With PBEsol, we obtain for NaInTe₂ (P4̄m2) a heat of formation of -0.49 eV/atom. Calculations on BaPdZn₂Si (I4mm) with PBEsol yield a heat of formation of -0.43 eV/atom. With PBEsol, we obtain for Mg₄ZnSe₅ (R3̄m) a heat of formation of -1.08 eV/atom. Calculations on Pd₂AuGaSn (P3m1) with r²SCAN-L yield a heat of formation of -0.27 eV/atom. With RPA@PBEsol, we obtain for NbVRh₄Sn₂ (Cmmm) (remark: not the ground state; doubtful: it includes the strain energy of another functional's geometry) a heat of formation of -0.53 eV/atom. Calculations on Ga₃B₂NAs₄ (R3m) with HSE06 yield a heat of formation of -0.04 eV/atom. With PET-MAD-S 1.6 (machine-learned potential), we obtain for BaCaF₄ (I4₁/amd) a heat of formation of -4.19 eV/atom. Calculations on CaLaPd₆Au₄ (Immm) with HSE06 yield a heat of formation of -0.62 eV/atom. Calculations on AuAg₄In (P3m1) with r²SCAN+SOC yield a heat of formation of 0.02 eV/atom. With HSE06, we obtain for Zr₂SeS (Imma) a heat of formation of -1.48 eV/atom. Calculations on tetragonal SiS2 (I-42d) with PBEsol yield a heat of formation of -0.66 eV/atom. Experiment gives SiS2 (Ibam) a formation enthalpy of -250 kJ/mol, or -0.88 eV/atom (298 K, thermochemical tables). With PBEsol, we obtain for PbZn₃SSe₃ (Cm) a heat of formation of -0.55 eV/atom. With PET-MAD-S 1.6 (machine-learned potential), we obtain for Cs₄Mg₂Zn₂As₃P (Fmm2) a heat of formation of -0.68 eV/atom. Calculations on PdNi3Si4 (Amm2) with r2SCAN yield a heat of formation of -0.40 eV/atom. With PBEsol, we obtain for ScGaIn₂S₆ (Pm) a heat of formation of -0.91 eV/atom. With HSE06, we obtain for Sn₂ScSbS₅ (R3m) (remark: doubtful: it includes the strain energy of another functional's geometry) a heat of formation of -0.76 eV/atom.